Calculated properties

triclinic FeVO4; r2SCAN+U; ΔHf: -2.07 eV/atom; vs experiment: formation enthalpy = -277.72 kcal/mol (298 K)
Ga2AlTe3 (C2/m, no. 12); vdW-DF3-opt2; ΔHf: -0.35 eV/atom
La3RuGe3 (C2/m, no. 12); r²SCAN; ΔHf: -0.83 eV/atom
MgAg5 (P-62m); r²SCAN; ΔHf: -0.08 eV/atom
3R β-CuSCN; HSE; ΔHf: 0.13 eV/atom
tetragonal SiS2; r²SCAN; ΔHf: -0.74 eV/atom; vs experiment: SiS2 (Ibam): formation enthalpy = -250 kJ/mol (298 K, thermochemical tables)
Sr23PbHf4O32 (Cmmm, no. 65); r2SCAN0; ΔHf: -3.11 eV/atom
LiLaTl (P-62m, no. 189); r²SCAN; ΔHf: -0.41 eV/atom
Sc2MgHf (Pmm2, no. 25); GGA-PBEsol; ΔHf: 0.08 eV/atom
CuNbO3F (P-1, no. 2); r²SCAN; ΔHf: -2.26 eV/atom
spinel Co3O4; r2SCAN+U; ΔHf: -1.31 eV/atom; vs experiment: formation enthalpy = -892 kJ/mol (cubic)
Mg16Sn16(CN2)N30 (P1, no. 1), spin-restricted; r²SCAN; ΔHf: -0.41 eV/atom
ScZr11 (P6/mmm); r²SCAN; ΔHf: 0.04 eV/atom
Zr3Te2S4 (P-3m1); HSE06+D3; ΔHf: -1.49 eV/atom
ZrV2Ga4 (I4/mmm, no. 139); r2SCAN+rVV10; ΔHf: -0.52 eV/atom
TiSn24Ge7O40 (P1, no. 1); r2SCANh; ΔHf: -1.51 eV/atom
Sc8In7HfF48 (R-3); r²SCAN; ΔHf: -3.58 eV/atom
AgInSiSe4 (I-4, no. 82); r2SCAN+rVV10; ΔHf: -0.52 eV/atom
CaHf15Si16 (Cm); r²SCAN; ΔHf: -0.80 eV/atom
La2Ni4CuGe3 (P-4m2, no. 115); r²SCAN; ΔHf: -0.59 eV/atom
NaLiW4O12 (Amm2, no. 38); r²SCAN; ΔHf: -2.33 eV/atom
Y2(SO4)3 (R-3c); r²SCAN; ΔHf: -2.32 eV/atom; vs experiment: Y2(SO4)3 (phase not stated): formation enthalpy = -3952 kJ/mol (298 K)
ordered inverse spinel Zn2SnO4 (P4122, no. 91); r2SCAN+rVV10; ΔHf: -1.79 eV/atom
Ba2O (P4/nmm); r²SCAN; ΔHf: -1.81 eV/atom